compound  space group  case  theory  remark  result  expt.
Al6SbAs5(10-10) surface  P31m  film thickness 18.3 Å  SCAN  -  calculated smallest direct gap 1.676 eV  -
lithium bismuth oxide Li7BiO6  R3  N_O (5-fold site), substitution level 1/12  GGA-PBEsol  -  lattice constant a 5.631 Å; lattice constant c 15.17 Å; mean distance from the doped site to its 5 nearest neighbours 2.089 Å; change in volume per atom 1.476 %  -
ordered Ge0.25Si0.75  P1  As_Ge (site 1 of 3), substitution level 1/6  GFN1-xTB (tight binding)  -  calculated widest gap near the Fermi level 0.462 eV; calculated gap between filled and empty levels 0.000 eV  -
ZrWN2  P-6m2  neutral N vacancy (next to 2 W and 3 Zr), 32-atom cell  GGA-PBEsol  -  density of states within about 0.4 eV of the Fermi level 0.375 states/eV per atom  -
ordered In0.25Ga0.75As0.75Sb0.25  Cm  -  r²SCAN  -  lattice constant a 13.84 Å; lattice constant b 4.164 Å; lattice constant c 7.219 Å; density 5.435 g/cm³; mean distance to the nearest neighbour 2.495 Å; β of the conventional cell 99.98 °  -
zinc-blende GaN  F-43m  (110) surface, 4.9 Å film  HSE06@PBE  -  ionization energy 6.46 eV  GaN (P63mc): ionisation energy 7.5 eV (p-type; sum of electron affinity and band gap)
Ta2Nb2AsP3  C2  Sn substituting for As, 1 in 4  GGA-PBEsol  doubtful  substitution energy 2.84 eV  -
CuInSSe  Pmm2  neutral Se vacancy, 32-atom cell, from the pure elements  PBE+D3  doubtful: it includes the strain energy of another functional's geometry  defect formation energy 1.77 eV  -
ordered PbZr0.5Ti0.5O3  I4mm  -  GGA-PBE  doubtful  density 7.663 g/cm³; mean distance to the nearest neighbour 2.053 Å; lattice constant a 5.701 Å; lattice constant c 8.659 Å; mean distance from Ti to its nearest neighbour 1.803 Å; mean distance from Zr to its nearest neighbour 1.931 Å  -
ordered In0.6Al0.4P0.6As0.4  R3m  -  GGA-PBE  -  volume 25.3 Å³/atom  -
NiPt  R-3m  Ir substituting for Pt, 1 in 16  LDA  -  density of states within about 0.4 eV of the Fermi level 1.462 states/eV per atom; spin polarisation near the Fermi level -38.49 %; largest spin moment on one atom 0.714 μB  -
Y2TiNiO6  P21/c  -  GGA-PBE  doubtful  mean electron mass 1.32 m_e  -
ordered Sc0.75Ga0.25N  R-3m  Hg_Ga, substitution level 1/4  r²SCAN  doubtful: it includes the strain energy of another functional's geometry  substitution energy 4.87 eV  -
Pt-Pd compound PtPd2  P-3m1  neutral V_Pd (next to 9 Pd and 3 Pt), 24-atom supercell, Pd-rich conditions  PBE+D3(BJ)-ATM  -  defect formation energy 1.35 eV  -
yttrium scandium nitride YSc2N3  Immm  (010) face, film thickness 9.4 Å  HSE  -  electron affinity 2.70 eV  -
ScZr3N  Cmcm  -  PET-OMat-S (machine-learned potential)  -  energy of formation -0.73 eV/atom  -
Hg3Mg3Se5S  P31m  -  GGA-PBEsol  -  energy of formation -0.70 eV/atom  -
GeSn2N4(010) surface  P21/m  film thickness 8.3 Å  RPBE  doubtful: it includes the strain energy of another functional's geometry  surface energy 1.27 J/m2  -
Ru  -  (10-10) film, about 12 Å thick, with Ni for the outermost Ru  GGA-PBEsol  -  mean distance to the nearest neighbour 2.563 Å; height between the outermost atoms 9.575 Å; distance from a replaced site to the nearest atom of the rest of the film 2.494 Å  -
ordered Sn0.5Ge1.5SiN4  Pm  neutral V_Ge (site 3 of 3), 28 atoms/cell  PBE+D3(BJ)  -  calculated widest gap near the Fermi level 1.080 eV; calculated gap between filled and empty levels 0.000 eV  -
W2NbMoGe2Si6  Pm  -  optB88-vdW  -  volume 14.6 Å³/atom  -
ordered In0.4Ga0.6P  R3m  -  GGA-PBEsol  -  lowest optical phonon at the zone centre (negative if imaginary) 42.94 cm⁻¹  -
LaYTaNbO8  C2  -  GGA-PBEsol  -  mean electron mass 2.21 m_e  -
SnSeS  Imma  (110) surface, 8.1 Å film  GGA-PBE  -  calculated band gap 0.67 eV  SnSeS (alloy, P-3m1): band gap 1.59 eV (nanostructure, diffuse reflectance)